Formula & Space group & Case & Theory & Remark & Result & expt. \\
\hline
Au$_{2}$GaAlO$_{4}$ & Pnnm & - & PBEsol & - & Debye temperature from elastic wave velocities 382.4 K & - \\
Ga$_{4}$Al$_{3}$N$_{7}$ & R3m & - & r²SCAN & - & m$_{e}$* 0.25 m_e & - \\
Cs$_{4}$Cu$_{4}$Te$_{3}$Se & Cm & uniaxial strain ε = -3% along [100] & r²SCAN & - & unit-cell parameter a 11.29 Å; unit-cell parameter b 10.63 Å; lattice parameter c 8.587 Å; crystal density 4.257 g/cm^3; mean nearest-neighbour (NN) spacing 2.842 Å; shortest center-to-vertex distance in the Se coordination polyhedron 2.270 Å & - \\
CoCN$_{2}$ (cobalt carbodiimide) & P6$_{3}$/mmc & - & PET-OMAD-S (machine-learned potential) & - & volume per atom 8.5 Å³/atom & - \\
Hf2Sn & I4/mmm & - & HSE12s & - & density of electronic states g(E) within roughly 0.2 eV on either side of the Fermi level 0.346 states/eV per atom; average electron speed at the Fermi level 4.304 10⁵ m/s & - \\
AgPd$_{3}$AuSn & P1 & - & PBEsol & - & density of electronic states g(E) within roughly 0.4 eV on either side of the Fermi level 0.381 states/eV per atom; polycrystalline shear modulus in the Voigt-Reuss-Hill approximation 40.97 GPa; VRH-averaged elastic modulus E 113.4 GPa; max. Γ phonon freq. (computed cell) 186.9 cm^-1; Poisson's ratio ν$_{H}$ in the Hill approximation 0.384; longitudinal sound velocity v$_{l}$ (polycrystalline) 4.137 km s⁻¹ & - \\
ZrTiSn$_{2}$C$_{4}$ & P3m1 & - & optPBE-vdW & - & E$_{form}$ 0.26 eV per atom & - \\
PtMnS$_{4}$ & P2/m & - & r2SCAN+rVV10 & not the ground state & wavenumber of the lowest-lying optical phonon at the Brillouin zone centre (negative if imaginary) 123.8 cm^-1 & - \\
alpha-TiAu & - & - & LDA & - & density of electronic states g(E) within roughly 0.2 eV on either side of the Fermi level 0.513 states/eV per atom; average electron speed at the Fermi level 4.308 10⁵ m/s & - \\
TiPdPtTe$_{3}$Se$_{3}$ & R3 & - & r2SCAN+rVV10 & - & max. Γ phonon freq. (computed cell) 264.1 cm^-1 & - \\
InGaTe$_{2}$ & Pmn2$_{1}$ & - & PET-OMAD-S (machine-learned potential) & - & E$_{form}$ -0.24 eV per atom & - \\
Cd$_{2}$Si$_{2}$PSbAs$_{2}$ & C2 & uniaxial strain ε = -1% along [010] & HSE06 & - & calculated min. direct gap 1.320 eV; strain energy per atom 0.517 meV atom⁻¹; applied uniaxial stress (σ > 0 for tension) -0.665 GPa & - \\
NaRhSe2 & R-3m & - & HISS & - & Debye temperature from elastic wave velocities 293.0 K & - \\
CaO (calcium oxide) & - & uniaxial strain ε = +1.5% along [110] & HSE06 & - & calculated bandgap energy 5.21 eV & unstrained CaO (rock-salt, Fm-3m): band gap 7.09 eV \\
Ti$_{2}$Si$_{5}$C$_{7}$ & R3m & - & PET-OMat-S+D3(BJ) (machine-learned potential) & - & wavenumber of the lowest-lying optical phonon at the Brillouin zone centre (negative if imaginary) 60.28 cm^-1 & - \\
ScHf$_{2}$N$_{3}$ & Immm & - & HSE06 & - & density of electronic states g(E) within roughly 0.2 eV on either side of the Fermi level 0.205 states/eV per atom & - \\
Ca$_{2}$AuIn$_{3}$ & Cm & - & PET-OMat-S (machine-learned potential) & - & wavenumber of the lowest-lying optical phonon at the Brillouin zone centre (negative if imaginary) 50.16 cm^-1 & - \\
MgCd2ZnSe4 & P-42m & - & LDA & - & wavenumber of the lowest-lying optical phonon at the Brillouin zone centre (negative if imaginary) 36.26 cm^-1 & - \\
cotunnite hafnium oxide & - & -1.2% biaxial strain parallel to (001) & PBEsol & - & static ε$_{r}$ 23.6 & unstrained HfO2 (phase not stated): static permittivity 25 (bulk value) \\
Ta$_{2}$MoN$_{3}$ & R32 & - & rev-vdW-DF2 & - & volume per atom 10.5 Å³/atom & - \\
BaCaAg2AsP & C2/m & - & PET-MAD-S 1.6 (machine-learned potential) & - & bulk modulus B$_{0}$ 56 GPa & - \\
Cs$_{2}$Bi$_{2}$O$_{5}$ & P1 & [100] axis strained by -2.25%, remaining dimensions unchanged & PBEsol & - & mean nearest-neighbour (NN) spacing 2.257 Å; shortest center-to-vertex distance in the Cs coordination polyhedron 2.827 Å & - \\
ZrTa$_{2}$NbB$_{4}$ & Pmm2 & - & rev-vdW-DF2 & - & density of electronic states g(E) within roughly 0.2 eV on either side of the Fermi level 0.244 states/eV per atom & - \\
ZrTaTi$_{2}$ & Fm$\bar{3}$m & - & TM & - & density of electronic states g(E) within roughly 0.2 eV on either side of the Fermi level 2.062 states/eV per atom; average electron speed at the Fermi level 2.873 10⁵ m/s & - \\
Ba3P2O8 & R-3m & - & PET-OMAD-S (machine-learned potential) & - & volume per atom 14.5 Å³/atom & volume 14.63 Å³/atom (300 K, diffraction) \\
Mg$_{3}$N$_{2}$ (magnesium nitride) & R$\bar{3}$c & uniaxial strain ε = -1% along [0001] & PBEsol & - & wavenumber of the lowest-lying optical phonon at the Brillouin zone centre (negative if imaginary) 222.0 cm^-1; direction-averaged lattice contribution to the thermal conductivity at 300 K 14.86 W/mK; basal-plane (⊥ c) lattice thermal conductivity at T = 300 K 14.39 W/mK; c-axis lattice thermal conductivity at 300 K 15.80 W/mK; κ$_{l}$,avg (300 K, no isotope scattering) 15.51 W/mK & - \\
TlCu2Bi & Pmmn & - & WC & - & calculated bandgap energy 0.00 eV & - \\
SrBa$_{2}$PbTeSe$_{3}$ & Pm & - & vdW-DF3-opt1 & - & volume per atom 33.9 Å³/atom & - \\
Mn4SSeTe2 & R3m & - & PET-OMat-S (machine-learned potential) & - & elastic stiffness c44 8.80 GPa; Poisson's ratio ν$_{H}$ in the Hill approximation 0.360; longitudinal sound velocity v$_{l}$ (polycrystalline) 3.370 km s⁻¹; polycrystalline transverse sound velocity 1.575 km s⁻¹; Debye temperature from elastic wave velocities 174.7 K & - \\
Zn$_{2}$STe & R3m & applied [0001]–[1$\bar{1}$00] shear of +3.6% & r²SCAN & without LO-TO splitting & highest optical phonon frequency at Γ 326 cm^-1 & - \\
TiHfSb & I4mm & on the lattice of TiNbSb & HSE06 & - & density of electronic states g(E) within roughly 0.2 eV on either side of the Fermi level 0.744 states/eV per atom; average electron speed at the Fermi level 2.771 10⁵ m/s & - \\
Cu$_{2}$TlBSe$_{4}$ & I$\bar{4}$ & - & PET-OMAD-S (machine-learned potential) & - & polycrystalline transverse sound velocity 2.036 km s⁻¹; Debye temperature from elastic wave velocities 247.8 K & - \\